First-principles data

formula  space group  case  theory  remark  result  measured
cubic carbon  Fd3̄m, No. 227  -0.5% biaxial strain in the (001) plane  PET-MAD-S 1.6 (machine-learned potential)  -  volume 5.6 Å³/atom  unstrained C (Fd-3m): volume 5.67 Å³/atom (293 K, diffraction)
tetragonal silicon dioxide  I4/mmm, No. 139  -  HSE06@PBE  -  calculated electronic band gap 7.19 eV  SiO2 (hexagonal, P3121): band gap 8.9 eV (direct)
monoclinic MgCoO₂  Cm, No. 8  -  PET-OMat-S (machine-learned potential)  -  volume 12.3 Å³/atom  -
hexagonal Cs₃NbAl₂C₃  P6̄2m, No. 189  -  MS2  doubtful: it includes the strain energy of another functional's geometry  enthalpy of formation 0.52 eV atom⁻¹  -
trigonal In₂GaAs₃  P3m1, No. 156  on the lattice of In2GaP3  PBEsol  without LO-TO splitting  top zone-centre optical mode 283 cm-1  -
rhombohedral Zn₂SnGeO₆  R3, No. 146  -0.8% biaxial strain in the (0001) plane  vdW-DF-cx  -  me* 0.21 m₀  -
orthorhombic La₂PtAlSn₂  Imm2, No. 44  +0.8% biaxial strain in the (001) plane  rev-vdW-DF2  -  average DOS within approximately ±0.2 eV of the Fermi level 0.676 states/eV per atom; strain energy 1.174 meV atom⁻¹; mean biaxial stress (tension positive) 0.837 GPa  -
rhombohedral CoCu  R3̄m, No. 166  -  PBEsol  -  volumetric mass density 9.352 g/cc; mean nearest-neighbour distance 2.461 Å; unit-cell parameter a 2.461 Å; lattice parameter c 12.44 Å; minimum distance from Cu to any other atom 2.461 Å  -